Compound, Space group, System, Functional, Remark, Formation energy [eV/atom], experiment
orthorhombic platinum silicide (PtSi), "Pmmn, #59", -, MACE-MPA-0 (machine-learned potential), doubtful: it relaxed to a cell whose proportions differ from the given one's by over 8%, -0.54, PtSi (Pnma): formation enthalpy = -120 kJ/mol (298.15 K)
trigonal Ta₂NbGe₃C₆, "P3m1, #156", -, DFT-LDA, doubtful: it includes the strain energy of another functional's geometry, 0.37, -
tetragonal In₂B₃N₅, "I-4m2, #119", -, AM05, doubtful: it includes the strain energy of another functional's geometry, -0.37, -
orthorhombic KAlSeTe, "P222₁, #17", -, LAK, doubtful: it includes the strain energy of another functional's geometry, -1.05, -
trigonal calcium zinc oxide (Ca₂ZnO₃), "P-3m1, #164", -, r2SCAN meta-GGA, -, -2.59, -
Rb3NbO4, I-42m, -, HSE06 hybrid DFT, -, -2.23, -
tetragonal Li₅PO, "P4/mmm, #123", -, MS2, -, -1.06, -
tetragonal intermetallic Pd₄Au₅, "I4/mmm, #139", -, DFT (PBEsol), -, -0.08, -
cubic potassium vanadium nitride (KVN₂), "Fd-3m, #227", -, PET-OMat-S+D3(BJ) (machine-learned potential), -, -0.79, -
PdSi2, Pnnm, -, r2SCAN meta-GGA, -, -0.18, -
orthorhombic vanadium molybdenum oxide (V₂MoO₈), "Cmm2, #35", -, r2SCAN meta-GGA, -, -2.32, -
trigonal ZrTaNi₂Au₂Al₂, "P3m1, #156", -, DFT (PBEsol), -, -0.47, -
TaRh3, P63/mmc, -, TM, doubtful: it includes the strain energy of another functional's geometry, -0.58, -
RbYCl2Br2, R3m, -, DFT-LDA, doubtful: it includes the strain energy of another functional's geometry, -2.23, -
CuInSbO4, Imma, -, r2SCAN meta-GGA, -, -1.13, -
Nb2MoIrO8, Imm2, -, r2SCAN meta-GGA, -, -2.23, -
monoclinic CH₃F, "P2₁/c, #14", -, rMS-RPBEl, doubtful: it includes the strain energy of another functional's geometry, -0.53, -
monoclinic intermetallic Mo₅Ag₃, "C2/m, #12", -, LAK, doubtful: it includes the strain energy of another functional's geometry, 0.65, -
monoclinic Pb₄SSe₃, "C2/m, #12", -, MACE-MPA-0 (machine-learned potential), -, -0.57, -
TiMo2VTe8, Pmm2, -, r²SCAN+rVV10, -, -0.39, -
tetragonal intermetallic CoNiAgAl₃, "I4/mmm, #139", "I4/mmm ordering, 80% unlike pairs", DFT (PBEsol), -, -0.45, -
tetragonal intermetallic Fe₄IrPd₃, "P4/mmm, #123", -, DFT (PBEsol), -, -0.02, -
tetragonal tin platinum sulfide (SnPtS₄), "P-4m2, #115", -, PET-OMat-S (machine-learned potential), -, -0.40, -
hexagonal intermetallic VMnCo₆, "P-6m2, #187", -, PET-OMat-S (machine-learned potential), -, -0.08, -